Calculated properties

According to PET-OMAD-S (machine-learned potential), orthorhombic In$_{2}$Ga$_{3}$N$_{2}$As$_{3}$ (Imm2) has a ΔH$_{f}$ of -0.09 eV atom⁻¹.

According to PET-OMat-S (machine-learned potential), rhombohedral RuFeSi$_{4}$ (ruthenium iron silicide) (R$\bar{3}$m) has a volume of 14.1 Å³ per atom.

At the optB88-vdW level, C (Fd-3m) (remark: without LO-TO splitting) shows an ω$_{max}$(Γ) of 1283 cm-1. When it is measured, the highest zone-centre phonon is 1332 cm⁻¹ (diamond, single crystal, Raman).

According to r2SCAN+D3(BJ), HgBr (I4/mmm) has a unit-cell parameter a of 4.643 Å, a c-axis length of 11.29 Å, a density of 7.652 g cm⁻³, a ⟨d$_{NN}$⟩ of 2.588 Å, a minimum distance from Br to its nearest neighbors of 2.588 Å and a longest center-to-vertex distance in the Br coordination polyhedron of 2.588 Å. Measurements on it find a = 4.667, c = 11.138 Å and a density of 7.51 g/cm³.

At the r2SCAN level, hexagonal Pt$_{2}$SbAs (P$\bar{6}$m2) (remark: doubtful: it includes the strain energy of another functional's geometry) shows a ΔH$_{f}$ of -0.33 eV atom⁻¹.

According to SCAN, LaNi2P2 (I4/mmm) (-2% uniaxial strain along [110]) (remark: doubtful: it relaxed to a cell whose proportions differ from the given one's by over 8%) has a volume of 15.8 Å³ per atom. Experiment gives unstrained LaNi2P2 (I4/mmm) a volume of 15.47 Å³/atom (diffraction).

At the SCAN level, Au3TaS2Te2 (Cmm2) (-2.4% biaxial strain in the (010) plane) shows a hole effective mass (harmonic mean over directions) of 0.260 m_0, a strain energy per atom of 8.876 meV/atom and a direction-averaged in-plane stress σ$_{ip}$ (positive for tension) of -2.232 GPa.

According to LDA, Sr2TiSnO6 (I4/m) has a volume of 12.2 Å³ per atom.

According to PBE+U, monoclinic K$_{2}$NaV$_{3}$O$_{9}$ (potassium sodium vanadium oxide) (Pm) has a magnetization M of 0.00 μ_B/atom.

At the PBE+D3(BJ) level, trigonal Sn$_{4}$S$_{7}$Te (P3m1) shows a volume of 23.5 Å³ per atom.

At the SevenNet-l3i5 (machine-learned potential) level, monoclinic Ba$_{4}$SbNbS$_{8}$ (C2/m) shows a frequency of the lowest Γ-point optical mode (negative values denote imaginary frequencies) of -84.10 cm-1.

At the PBEsol level, tetragonal Fe$_{2}$Co$_{3}$Ni$_{3}$ intermetallic (P$\bar{4}$m2) shows a magnetization M of 1.48 μ_B/atom.

According to vdW-DF-C09, monoclinic Al$_{3}$B$_{3}$N$_{4}$Sb$_{2}$ (Cm) has a computed bandgap energy of 0.00 eV.

According to PET-MAD-S 1.6 (machine-learned potential), tetragonal LiPbN (lithium lead nitride) (P4$_{2}$/mmc) has a frequency of the lowest Γ-point optical mode (negative values denote imaginary frequencies) of -170.3 cm-1.

At the PBE level, orthorhombic In$_{2}$PbP$_{2}$ (indium lead phosphide) (Cmcm) shows a volume of 26.3 Å³ per atom.

According to HSE06, tetragonal Ruddlesden-Popper Sr$_{3}$Hf$_{2}$O$_{7}$ (I4/mmm) has a computed minimum direct band gap of 5.504 eV.